[r2SCAN+D3(BJ)-ATM] NbSiAs (1 0 0) surface (space group P4/nmm), 8.7 Å thin film: E_surf = 2.2 J/m²
[PBE+D3] vacancy-ordered double perovskite cesium tin(IV) bromide: calculated direct gap Eg,dir = 1.398 eV
[PBEsol] Zn6SeTe5 (space group C2): effective mass of electrons = 0.09 m_0
[PBEsol] Ti2GaAs3 (space group P-6m2), neutral As vacancy (6-fold site), 24-atom cell: average DOS within approximately ±0.4 eV of the Fermi level = 0.585 states/eV per atom
[PBE] B2NP (space group Cm), Si_N defect (site 1 of 3), sublattice concentration 1/8: substitutional energy = 1.9 eV
[PBEsol] wurtzite aluminium nitride (10-10) surface, 8.1 Å thin film: E_surf = 2.3 J/m²
[PBEsol] AlGa4N3P2 (11-20) surface (space group R3m), 3.4 Å thin film: electron affinity = 3.4 eV
[PBE] LiAlO2 (lithium metaaluminate) (space group P4_12_12), (0 0 1) slab, 7.9 Å thin film: electron affinity = 2.5 eV
[r2SCAN+D3(BJ)] SiSSe (space group P3m1), sheet, 3 layers: effective mass of electrons = 0.26 m_0
[LDA] NbSTe, two-dimensional crystal (remark: doubtful: the average over energy may be far from the value at the Fermi level itself, and can even change the other way): average DOS within approximately ±0.4 eV of the Fermi level = 0.767 states/eV per atom
[PBE] ordered KCl0.5Br0.5 (11-20) surface (space group R-3m), 9.0 Å thin film: electron affinity = 1.5 eV
[PBEsol] LaYO3 (lanthanum yttriate) (space group P3m1) (remark: doubtful: it includes the strain energy of another functional's geometry): enthalpy of formation = -3.6 eV/atom
[HSE06] Zn2HgCdS4 (space group P3m1), neutral Zn_Cd defect, cell size N_atoms = 32: calculated widest gap in the density of states around EF = 1.827 eV, calculated energy separation between the highest filled and lowest empty states = 1.827 eV
[LDA] HfZrTi2O8 (space group Pm), N substituting for O (site 1 of 8), 12.5% N: lattice constant a = 6.251 angstrom, lattice constant b = 3.869 angstrom, c-axis lattice parameter = 9.056 angstrom, average distance from the dopant site to its 3 nearest neighbors = 2.042 angstrom, lattice volume change on a per-atom basis = 1.730 %
[PBEsol] HfPdNi2Ge2 (space group P4mm), neutral Ni-on-Ge antisite (next to 4 Hf, 4 Ni and 1 Pd), 24-atom cell: average DOS within approximately ±0.4 eV of the Fermi level = 0.782 states/eV per atom
[LDA] ReSTe (space group I-4m2): calculated energy separation between the highest filled and lowest empty states = 0.000 eV
[PBEsol] Si3C (space group P-4m2), Al_Si defect (next to 4 Si), 16.7% Al doping: average DOS within approximately ±0.4 eV of the Fermi level = 0.293 states/eV per atom
[PBE] ordered In0.5Ga0.5N (space group R3m), O_N defect (next to 1 Ga and 3 In), sublattice concentration 1/14: calculated energy separation between the highest filled and lowest empty states = 0.000 eV
[PBEsol] α-calcium difluoride, neutral V_Ca defect, cell size N_atoms = 24: calculated widest gap in the density of states around EF = 7.377 eV, calculated energy separation between the highest filled and lowest empty states = 0.000 eV [expt.: undoped CaF2 (Fm-3m): optical gap = 11.11 eV (single crystal, synchrotron normal-incidence reflectance)]
[PBEsol] ScYN2 (0 1 0) surface (space group C2/m), 5.0 Å thin film: E_surf = 2.8 J/m²
[PBEsol] Al6As3SbP2 (0 1 0) surface (space group Cm), 18.1 Å thin film: calculated direct gap Eg,dir = 1.078 eV
[PBE] Ga4AlSb5 (space group Imm2), (100) surface, 8.8 Å film: E_surf = 0.5 J/m²
[PBEsol] Mo2WGe4Si2 (0 0 1) surface (space group C2/m), 12.5 Å thin film: average nearest-neighbor distance = 2.592 angstrom, film thickness (nucleus to nucleus) = 10.59 angstrom, min. internuclear distance = 2.498 angstrom
[PBEsol] Ni4MoTi (space group C2/m): enthalpy of formation = -0.3 eV/atom
[r2SCAN] In2GaTe2Se (space group P3m1), (11-20) surface, 6.3 Å film: E_surf = 0.3 J/m²
[PBE+D3(BJ)] Ga2AsP (space group Cm), (010) surface, 5.9 Å film (remark: doubtful: it includes the strain energy of another functional's geometry): E_surf = 0.9 J/m²
[revPBE] ordered Al0.75In0.25N (space group Pm-3m): calculated widest gap in the density of states around EF = 2.070 eV, calculated energy separation between the highest filled and lowest empty states = 2.070 eV
[PET-OMat-S (machine-learned potential)] orthorhombic copper germanium selenide (1 0 0) surface, 10.1 Å thin film: E_surf = 0.3 J/m²
[PET-MAD-S 1.6 (machine-learned potential)] AuPtBa2As2 (space group P-6m2): polycrystalline shear modulus in the Voigt-Reuss-Hill approximation = 29.79 GPa, E_VRH = 76.40 GPa, elastic tensor component C11 = 114.9 GPa, elastic tensor component C12 = 52.43 GPa, elastic tensor component C13 = 32.97 GPa, elastic tensor component C33 = 77.30 GPa
[PBEsol] In2ScYN4 (space group Pmmm): lattice constant a = 3.284 angstrom, lattice constant b = 4.705 angstrom, c-axis lattice parameter = 6.584 angstrom
[PET-OMat-S+D3(BJ) (machine-learned potential)] Bi2SbAsS4I4 (space group Pm): enthalpy of formation = -0.5 eV/atom
[SevenNet-l3i5 (machine-learned potential)] WGeSi (space group I4mm): incompressibility = 216 GPa